Simulation summary

As measured, S (Fddd) has a volume of 26.15 Å³/atom (293 K, diffraction). At the PBEsol level, S (space group P3221) shows a volume of 24.8 Å³/atom.
According to PBEsol, Pb4SnSe2Te3 (space group R3m) (at 4 GPa) (remark: doubtful: the gap is so narrow that the bands may be crossed or inverted) has a calculated band gap of 0.05 eV.
At the PBEsol+DMFT level, monoclinic NiWO$_4$ ((010) biaxial strain, ε = -2%) shows a largest lasting moment of a d shell in the paramagnet of 1.823 μB and a largest instantaneous moment of a d shell of 1.877 μB.
According to r2SCAN, rhombohedral V$_3$Cr$_3$Ge$_2$ (space group R32) ((0001) biaxial strain, ε = +1.6%) has a lattice constant a of 6.650 Å, a lattice constant c of 7.932 Å, a density of 7.446 g/cm³, a mean distance to the nearest neighbour of 2.394 Å, a shortest distance from Cr to its first shell of neighbours of 2.331 Å and a longest distance from Cr to its first shell of neighbours of 2.908 Å.